Calculated properties

Task: estimate the r²SCAN result for Pd7Ge2Si2 [P3m1].
Answer: density of states within about 0.4 eV of the Fermi level 0.311 states/eV per atom

Q: What does SevenNet-l3i5 (machine-learned potential) give for CaSc2SiO6 [Cc]?
A: The volume is 12.9 Å³/atom.

Q: What does LDA give for RuCo3GeSi3 [R3]?
A: The density of states within about 0.2 eV of the Fermi level is 0.716 states/eV per atom, the spin polarisation near the Fermi level is -18.08 % and the largest spin moment on one atom is 0.176 μB.

Q: What does GGA-PBEsol give for ZrNi2Hg3 [P6/mmm]?
A: The calculated band gap is 0.00 eV.

Q: What does GGA-PBEsol give for MnFe2Pt2Ni5 [P4mm]?
A: The lattice constant a is 2.616 Å, the lattice constant c is 17.34 Å, the density is 11.90 g/cm³, the mean distance to the nearest neighbour is 2.501 Å, the shortest distance from Fe to its first shell of neighbours is 2.460 Å and the longest distance from Fe to its first shell of neighbours is 2.616 Å.

Q: What does TM give for Co7Al [Fm-3m] (+2.25% (001) biaxial strain)?
A: The density of states within about 0.2 eV of the Fermi level is 0.859 states/eV per atom, the spin polarisation near the Fermi level is -54.73 % and the largest spin moment on one atom is 1.669 μB.

Task: estimate the OFR2 result for CeAu2Ga2 [I4/mmm].
Answer: net moment 0.20 μB/atom

Task: estimate the PET-OMat-S (machine-learned potential) result for TaTi3C2Ge2 [Pmm2].
Answer: volume 14.4 Å³/atom

Q: What does BEEF-vdW give for Eu2BiSb2 [Immm]?
A: The net moment is 2.74 μB/atom.

Q: What does PET-OMat-S (machine-learned potential) give for ZnPbHg6Se8 [Pm]?
A: The energy of formation is -0.26 eV/atom.

Task: estimate the r²SCAN result for ordered Sc0.625Ga0.375N [Cmm2].
Answer: volume 10.8 Å³/atom

Task: estimate the HSE result for BaHfSb2O8 [C2/m] (+1.5% biaxial strain in the (001) plane, other dimensions held).
Answer: mean distance to the nearest neighbour 1.956 Å, shortest distance from Hf to its first shell of neighbours 2.019 Å and longest distance from Hf to its first shell of neighbours 2.097 Å

In the lab, C10H14O4Pt (P-1) shows a volume of 9.54 Å³/atom (200 K, diffraction).
Task: estimate the rVV10 result for C10H14O4Pt [P-1].
Answer: volume 9.2 Å³/atom

Q: What does GGA-PBEsol give for MnCoB2 [Pmc21] (at 2 GPa)?
A: The density of states within about 0.2 eV of the Fermi level is 0.642 states/eV per atom, the spin polarisation near the Fermi level is -38.23 %, the largest spin moment on one atom is 1.605 μB, the magnetocrystalline anisotropy (positive for an easy axis) is 0.000 meV/atom, the magnetocrystalline anisotropy per volume (positive for an easy axis) is -0.001 MJ/m³ and the orbital moment of the most magnetic element is 0.009 μB.

Q: What does WC give for YScSb [P4/nmm]?
A: The volume is 24.9 Å³/atom.

Q: What does RPA@r²SCAN give for niobium monosulfide [Fm-3m]?
A: The energy relative to the NiAs type structure is 453.0 meV/atom.